First-principles data

We ran r²SCAN0 on ZnMgO₂ (P3m1) (P3m1 ordered phase, 17% dissimilar pairs) (remark: doubtful: it includes the strain energy of another functional's geometry) and found that its E_rel (reference: P3m1 ordering, 33% unlike pairs) is 2.060 meV per atom.
We ran DFT (r2SCAN) on Si3GeO8 (R-3) and found that its electron effective mass is 0.42 m_e.
In the lab, BaSe (Fm-3m) shows a volume of 35.94 Å³/atom (diffraction). When B1 BaSe is calculated with PBE+SOC, the V/N is 37 Å^3/atom.
We ran PET-OMat-S (machine-learned potential) on MoTiHfN₃ (P3m1) (biaxially strained by -4.5% in the (112̄0) plane) and found that its V/N is 10 Å^3/atom.
We ran hybrid DFT (HSE06) on MnLi₂N₂ (P3̄m1) (under uniaxial strain of -1.5% in the [11̄00] direction) and found that its computed VBM–CBM gap is 2.0 eV.
When NiAg (R-3m) is calculated with DFT (PBEsol), the Fermi velocity averaged over the Fermi surface is 3.055 10⁵ m/s and the maximum local spin moment is 0.354 μB.
As measured, unstrained AlSb (F-43m) has a refractive index of 3.2 (optical region). As measured, unstrained AlSb (cubic, F-43m) has an electronic permittivity of 10.24. When wurtzite AlSb (biaxially strained by -2.4% in the (0001) plane) is calculated with DFT (PBE) (remark: doubtful), the average high-frequency dielectric constant is 11.57 and the directionally averaged long-wavelength refractive index is 3.402.
When SnZnSeTe (R3m) is calculated with PET-OMAD-S (machine-learned potential), the ΔHf is -0.3 eV per atom.
We ran LAK on CaIn (Pm-3m) (+1% uniaxial strain along [111]) and found that its DOS near EF (about ±0.2 eV) is 0.432 states/eV per atom and its Fermi velocity averaged over the Fermi surface is 9.789 10⁵ m/s.
When Mo2S3Te (Imm2) (+1.6% uniaxial strain along [100], other dimensions held) is calculated with PET-MAD-S 1.6+D3(BJ) (machine-learned potential), the energy difference ΔE with respect to the unstrained lattice is 2.782 meV per atom and the uniaxial stress (tension positive) is 2.730 GPa.
We ran PET-OMat-S (machine-learned potential) on Ga₃PAsSb (P3m1) (lattice fixed to that of In₃PAsSb) and found that its Hill shear modulus is 23.96 GPa, its E_Hill is 48.94 GPa, its elastic stiffness c11 is 48.66 GPa, its elastic stiffness c12 is 2.95 GPa, its elastic stiffness c13 is -0.71 GPa and its elastic stiffness c33 is 52.97 GPa.
We ran DFT (PBEsol) on Ti₃ZrN₄ (Pm3̄m) and found that its lattice parameter a is 4.316 Å, its calculated density is 6.006 g/cm³, its mean distance to the closest neighbouring atom is 2.158 Å, its shortest Ti–neighbor distance in the first coordination shell is 2.158 Å and its maximum first-shell bond length around titanium is 2.158 Å.
We ran PET-OMat-S (machine-learned potential) on PtFe₂Ru (P4/mmm) (under uniaxial strain of -1.6% in the [110] direction) and found that its energy difference ΔE with respect to the unstrained lattice is 2.610 meV per atom and its uniaxial stress (tension positive) is -4.155 GPa.
We ran PBE+D3(BJ) on CdCl₂ (R3̄m) (biaxially strained by +3% in the (0001) plane) and found that its energy difference ΔE with respect to the unstrained lattice is 7.782 meV per atom and its average in-plane stress (tensile positive) is 1.786 GPa.
Experimentally, Ni3Mo (Pmmn) has a volume of 11.90 Å³/atom (diffraction). We ran MACE-MPA-0 (machine-learned potential) on Ni₃Mo (Pmmn) and found that its V/N is 12 Å^3/atom.
We ran RPBE on Mn2CoNi (P2/m) and found that its DOS near EF (about ±0.2 eV) is 1.591 states/eV per atom and its Fermi velocity averaged over the Fermi surface is 2.545 10⁵ m/s.
When NbVSe₄ (P2₁/c) (ferromagnetically ordered) is calculated with DFT (PBEsol), the net magnetic moment μ is 0.3 μB per atom.
We ran PET-OMat-S (machine-learned potential) on zinc-blende HgTe and found that its E − E(P3221) is -46.46 meV per atom.
We ran DFT (PBEsol) on Al₄Cu₂NiRu (Pmmm) and found that its computed VBM–CBM gap is 0.0 eV.
We ran DFT (PBE) on a sheet of PtCoBr₄ and found that its DOS near EF (about ±0.2 eV) is 1.120 states/eV per atom, its spin polarization P close to the Fermi level is -35.10 % and its maximum local spin moment is 2.195 μB.
When Zn2SeTe (P3m1) is calculated with PBE+D3(BJ), the directionally averaged hole effective mass (harmonic mean) is 0.269 m_e.
When GaBN2 (R3m) is calculated with DFT (PBEsol), the bulk modulus is 246 GPa.
We ran vdW-DF-cx on In₃TiO₆ (R3) and found that its V/N is 13 Å^3/atom.
When GaAl₂Sc₃N₆ (R3) is calculated with DFT (PBE), the static dielectric constant ε0 is 12.